Simulation summary

With HSE06@PBE, we obtain for a two-dimensional crystal of GaS a theoretical lowest direct bandgap of 3.864 eV.
With HSE06@PBE, we obtain for orthorhombic GeS ((100) biaxial strain, ε = +2.4%) a theoretical lowest direct bandgap of 2.091 eV. When unstrained GeS (Pnma) is measured, the smallest direct gap is 1.6 eV (single crystal, room-temperature absorption).
With B3LYP, we obtain for hexagonal CrSi2 a theoretical lowest direct bandgap of 1.828 eV. Experiment gives it a smallest direct gap of 0.67 eV (optical absorption).
Calculations on a sheet of PbO (+2.4% uniaxial strain in its plane, at right angles to a shortest lattice vector, other dimensions held) with HSE03 yield a theoretical lowest direct bandgap of 3.550 eV.
Calculations on rhombohedral Sb2SeTe2 [R3m, No. 160] ((0001) biaxial strain, ε = -0.8%) with PBE+D4 yield a theoretical lowest direct bandgap of 0.209 eV. When unstrained Sb2SeTe2 (alloy, R-3m) is measured, the band gap is 0.24 eV (300 K, infrared transmission).
Calculations on orthorhombic ordered W0.5Mo0.5O3 [Cmm2, No. 35] (at p = 6 GPa) with DFT-PBE yield a theoretical lowest direct bandgap of 1.076 eV.
With vdW-DF-cx, we obtain for ZrPCl [P-4m2] (at 0.5 GPa) a theoretical lowest direct bandgap of 0.660 eV.
Calculations on tetragonal Ca2ScNbO6 [P4/mmm, No. 123] with GW (G0W0@PBE) yield a theoretical lowest direct bandgap of 2.949 eV.
With hybrid DFT (HSE06), we obtain for tetragonal Ca2ScVO6 [I4/m, No. 87] ((001) biaxial strain, ε = +2%) a theoretical lowest direct bandgap of 2.831 eV.
With DFT (LDA), we obtain for rhombohedral ScInO3 [R3c, No. 161] a theoretical lowest direct bandgap of 2.801 eV.
Calculations on trigonal Sc3InAl2N6 [P3m1, No. 156] (at p = 2 GPa) with HSEsol yield a theoretical lowest direct bandgap of 2.457 eV.
Calculations on rhombohedral In3Ga4P7 [R3m, No. 160] ((0001) biaxial strain, ε = -1.5%) with DFT-PBE yield a theoretical lowest direct bandgap of 0.835 eV.
Calculations on NaLiNb2O6 [R3] with WC yield a theoretical lowest direct bandgap of 3.990 eV.
With GW (G0W0@PBEsol), we obtain for orthorhombic FeSeS [Pmn2_1, No. 31] ((100) biaxial strain, ε = +2.4%) a theoretical lowest direct bandgap of 0.959 eV.
Calculations on rhombohedral CuScF4 [R-3m, No. 166] (in the CuTlF4 lattice) with DFT-PBE yield a theoretical lowest direct bandgap of 0.972 eV.
Calculations on GaAlSb2 [P-4m2] with WC yield a theoretical lowest direct bandgap of 0.517 eV.